Calculated properties

BN (P-6m2), -1% biaxial strain in the (0001) plane by rev-vdW-DF2 => electron effective mass 0.81 m0
monoclinic ordered Cd0.25Zn0.75S (Pm), -2.4% equibiaxial strain in (100), other strain components zero by PET-OMat-S (machine-learned potential) => strain energy 12.18 meV/atom, mean in-plane stress σ∥ (positive = tensile) -3.960 GPa
LaLuO3 (I4/mcm) by PBE (remark: doubtful) => hole effective mass mh* harmonically averaged over directions 0.808 m0
cubic lead zirconium oxide (Pm-3m), constrained to the PbTiO3 lattice by HSE03 => theoretical band gap Eg 3.24 eV
hexagonal Li2Fe3TeO8 (P63mc), pressure: 3 GPa by PBE => magnetization M 0.84 Bohr magnetons per atom
tetragonal MnHg3 (P4/mmm) by PET-OMat-S (machine-learned potential) => C11 61.36 GPa, C12 25.75 GPa, C13 44.04 GPa, C33 56.32 GPa, C44 8.70 GPa, largest normal-mode wavenumber at the simulation cell's Brillouin-zone center 101.4 cm⁻¹
monoclinic PbRu3O8 (C2/m) by MACE-MPA-0 (machine-learned potential) => Hill-averaged shear modulus GH 62.86 GPa, isotropic Young's modulus in the Voigt–Reuss–Hill (VRH) scheme 167.5 GPa, ν_VRH 0.332, speed of sound (longitudinal, polycrystalline) 5.817 km s⁻¹, S-wave velocity of the polycrystalline material 2.916 km s⁻¹, Debye temperature from elastic constants 425.9 K
rhombohedral dibarium nitride (R-3m) by r²SCAN+D3(BJ) => volume per atom 34.7 Å^3/atom [lab value: volume = 35.03 Å³/atom (293 K, diffraction)]
monoclinic Pt3NiGeSi3 (Pm) by MACE-MPA-0 (machine-learned potential) => bulk modulus K 165 GPa
tetragonal CuSnO2 (I4mm) by r²SCAN => density of states within about 0.2 eV of the Fermi energy 0.454 states/eV per atom, mean Fermi speed 2.433 10⁵ m/s, spin polarisation in the vicinity of the Fermi level -69.14 %
cubic Zr3SiC4 (P-43m) by SevenNet-l3i5 (machine-learned potential) => speed of sound (longitudinal, polycrystalline) 6.322 km s⁻¹, S-wave velocity of the polycrystalline material 2.823 km s⁻¹, Debye temperature from elastic constants 381.8 K
hexagonal LuCo3B2 (P6/mmm), constrained to the LuOs3B2 lattice by PBEsol => mean distance to the closest neighbouring atom 2.314 angstrom, average Co-site bond length (4 nearest neighbors) 2.177 angstrom